Calculated properties

In the lab, Bi2OS2 (P4/nmm) shows an optical gap of 0.99 eV (from a Tauc plot that assumes a direct transition, at an unstated temperature, by diffuse reflectance, on a powder). When substitutional antimony on the bismuth site (Sb_Bi) in orthorhombic Bi2OS2 in Ibam (1 in 12) is calculated with DD-PBE0, the theoretical widest DOS gap near the Fermi level EF is 2.075 eV and the theoretical energy of the lowest unoccupied state relative to the highest occupied state is 2.075 eV. We ran DFT (LDA) on a neutral missing calcium atom (V_Ca) in triclinic CaAsP2 in P-1 (32-atom cell, from the pure elements) (remark: doubtful: it includes the strain energy of another functional's geometry) and found that its E_f is 4.11 eV. When the (110) surface of Mg3Au4Zn in P4/mmm (6.9 Å film) is calculated with r2SCAN+SOC, the D(E) averaged from about 0.2 eV below to about 0.2 eV above EF is 0.298 states/eV per atom. We ran SCAN+rVV10 on substitutional scandium on the yttrium site (Sc_Y) in hexagonal Y3MnAl3Si2 in P-62m (1 in 9) (remark: not the ground state; doubtful: it includes the strain energy of another functional's geometry) and found that its energy of substitution is 0.21 eV. When orthorhombic Sc2CuSi3 in Fmmm is calculated with DFT-PBEsol, the D(E) averaged from about 0.4 eV below to about 0.4 eV above EF is 0.352 states/eV per atom. We ran DFT-PBEsol on Bi substituting for Fe (site 1 of 2) in α-FeMoO4 in C2/m (1 in 4) and found that its energy of substitution is 1.68 eV. When rhombohedral TaIrCoAl in R3m is calculated with DFT-r2SCAN, the theoretical widest DOS gap near the Fermi level EF is 0.479 eV and the theoretical energy of the lowest unoccupied state relative to the highest occupied state is 0.479 eV. We ran vdW-DF3-opt1 on orthorhombic TaPd6Cu5 in Cmmm and found that its D(E) averaged from about 0.4 eV below to about 0.4 eV above EF is 0.358 states/eV per atom. When the (110) surface of LaGaSe2 in Cmcm (8.2 Å film) is calculated with DFT-HSE06, the E_vac − E_VBM is 4.07 eV. We ran DFT-HSE06 on CuGa2PSe2 in I-4m2 and found that its theoretical band gap Eg is 1.28 eV. When a neutral hydrogen interstitial (H_i) in trigonal ZrRhAs in P31m (27-atom cell) is calculated with DFT-r2SCAN, the D(E) averaged from about 0.4 eV below to about 0.4 eV above EF is 0.453 states/eV per atom. We ran PBEsol+DMFT on Mn4GaGe in Cmcm and found that its max. long-lived d moment (PM state) is 3.479 μB and its highest instantaneous on-site magnetic moment of the d electrons is 3.641 μB.